Q: What does LDA give for L21 Co₂NbAl?
A: The site magnetic moment (max.) is 0.84 Bohr magnetons, the saturation magnetic polarisation J_s is 0.41 T, the Fermi-level spin polarization magnitude is 3 % and the magnetic energy difference ΔE = E_other − E_FM (lowest-energy other order) is 27 meV per magnetic atom.
When Co2NbAl (Fm-3m) is measured, the ordered moment is 0.67 μB (for Co) and the saturation moment per atom is 0.338 μB (L2_1).

Q: What does r²SCAN give for EuZnSbH (space group P4/nmm)?
A: The site magnetic moment (max.) is 6.66 Bohr magnetons, the saturation magnetic polarisation J_s is 1.01 T, the Fermi-level spin polarization magnitude is 81 % and the magnetic energy difference ΔE = E_other − E_FM (lowest-energy other order) is 6 meV per magnetic atom.

Task: estimate the GGA-PBE result for Ho₂CuGe₄O₁₂ (space group P1̄) (remark: 4f moments left out).
Answer: site magnetic moment (max.) 0.63 Bohr magnetons, saturation magnetic polarisation J_s 0.00 T and magnetic energy difference ΔE = E_other − E_FM (lowest-energy other order) -1 meV per magnetic atom

Q: What does r²SCAN give for Lu₃MnC₄ (space group Immm)?
A: The site magnetic moment (max.) is 2.83 Bohr magnetons, the saturation magnetic polarisation J_s is 0.00 T, the Fermi-level spin polarization magnitude is 0.0 % and the magnetic energy difference ΔE = E_other − E_FM (lowest-energy other order) is -58 meV per magnetic atom.

Q: What does r2SCAN+U give for Ac2CuTiO6 (space group P21/c)?
A: The site magnetic moment (max.) is 0.51 Bohr magnetons, the saturation magnetic polarisation J_s is 0.00 T and the magnetic energy difference ΔE = E_other − E_FM (lowest-energy other order) is -100 meV per magnetic atom.

Task: estimate the r²SCAN result for Np₃Ir₂Ga₉ (space group Immm).
Answer: site magnetic moment (max.) 3.80 Bohr magnetons, saturation magnetic polarisation J_s 0.17 T, Fermi-level spin polarization magnitude 1 % and magnetic energy difference ΔE = E_other − E_FM (lowest-energy other order) -162 meV per magnetic atom

Task: estimate the r2SCAN+rVV10 result for CuMnSeI (space group Pmm2).
Answer: site magnetic moment (max.) 4.10 Bohr magnetons, saturation magnetic polarisation J_s 0.00 T and magnetic energy difference ΔE = E_other − E_FM (lowest-energy other order) -113 meV per magnetic atom

Q: What does r²SCAN give for CsNi2Te2 (space group I4/mmm) (remark: the magnetic order is undecided)?
A: The site magnetic moment (max.) is 0.71 Bohr magnetons, the saturation magnetic polarisation J_s is 0.14 T, the Fermi-level spin polarization magnitude is 6 % and the magnetic energy difference ΔE = E_other − E_FM (lowest-energy other order) is 0.0 meV per magnetic atom.